DFT results

compound; space group; case; method; remark; computed E_gap [eV]; experiment
RbSn2As3O12; R-3; -; MS2; -; 3.10; -
K5LiS6; Amm2; -; HSE06@PBE; -; 2.41; -
monoclinic ordered Ga₀.₇₅Al₀.₂₅P; No. 8; (010) biaxial strain, ε = +1%; HSE06@PBE; -; 2.21; -
anatase TiO2; I41/amd; +1.2% biaxial strain in the (001) plane; PBE0; -; 4.22; unstrained TiO2 (anatase, I41/amd): band gap 3.2 eV (bulk)
Mn3AuZn2; P-3m1; -; PBE; -; 0.00; -
monoclinic ZnMnS₂; No. 8; (010) biaxial strain, ε = +1%; HSE06; -; 3.14; -
trigonal BAlN₂; No. 156; -; PBEsol; -; 3.81; -
cubic TaBiPb₂O₆; No. 225; -; HSE06@PBE; -; 1.63; -
ReO3-type WO₃; -; -1% [110] uniaxial strain; PBEsol; -; 0.54; unstrained WO3 (monoclinic): band gap 2.6 eV (approximate value)
rhombohedral Cd₂AsI; No. 160; -; rVV10; -; 0.00; -
cassiterite (SnO₂); -; +1.6% biaxial strain in (001), no Poisson relaxation; revTPSS; -; 0.73; unstrained SnO2 (P42/mnm): band gap 3.6 eV (bulk)
cubic Na₃SbSe₄; -; -; PBE; -; 0.96; -
tetragonal ordered MgS₀.₅Se₀.₅; No. 115; -; HSE03; -; 3.63; -
orthorhombic ordered Sc₀.₂₅Al₀.₇₅N; No. 25; in the unit cell of GaAl₃N₄; GW (G₀W₀@PBEsol); -; 3.78; -
monoclinic AgBO₂; No. 14; -; HSE06; -; 2.72; -
trigonal ZrHf₂O₆; No. 164; at 10 GPa; HSE06@PBE; -; 5.63; -
GaS; -; sheet, -0.8% uniaxial strain in its plane, at right angles to a shortest lattice vector; HSE06@PBE; -; 3.24; -
tetragonal InAgS₂; No. 122; in the unit cell of AgGaS₂; HSE06@PBE; -; 1.57; unstrained InAgS2 (chalcopyrite, I-42d): band gap 1.9 eV (direct, at unspecified low temperature, electroreflectance)
monoclinic ordered Mg₀.₅Zn₀.₅SiN₂; No. 7; -; AM05; -; 3.58; -
tetragonal ordered Mg₀.₅Cd₀.₅SnO₂; No. 99; in the unit cell of MgCdZn₂O₄; LDA; -; 0.73; -
SnPb3O4; I4mm; +2.4% biaxial strain in the (001) plane, other dimensions held; SCAN; -; 1.29; -
tetragonal ordered Hf₀.₂₅Zr₀.₇₅O₂; No. 115; (001) biaxial strain, ε = -1.5%; HSE06@PBE; -; 6.27; -
demicheleite-(Cl) (BiSCl); Pnma; +1% biaxial strain in the (001) plane; PBE0@PBE; -; 3.13; unstrained BiSCl (Pnma): band gap 1.89 eV (experimental value quoted from Springer Materials)
trigonal AlGaInN₃; No. 156; +2.4% uniaxial deformation along [0001], cell otherwise fixed; HSE06@PBE; -; 1.72; -
ordered WSe₁.₇₅S₀.₂₅; -; 2D form; PBE0@PBE; -; 2.81; -
rhombohedral InBPAs; No. 160; -; PBE0@PBE; doubtful: the step to a band edge, which was taken from another method's bands, may not hold here; 1.41; -
trigonal ordered AlTe₀.₅Se₀.₂₅S₀.₂₅; No. 157; -; HSE06@PBE; -; 1.48; -
Mo6SbSe8; R-3; -; PBEsol; -; 0.00; -
orthorhombic TaHfSiGe; No. 25; -; r2SCAN+rVV10; -; 0.00; -
monoclinic SnSi₂O₆; No. 5; (100) biaxial strain, ε = +1.2%; HSE06@PBE; -; 5.22; -
2H-SiC; No. 186; +0.5% [0001] uniaxial strain; GW (G₀W₀@PBE); -; 3.09; unstrained SiC (2H, P63mc): band gap 3.2 eV
trigonal ordered TlGaS₀.₂₅Se₁.₇₅; No. 156; -; r2SCAN+D4; -; 0.39; -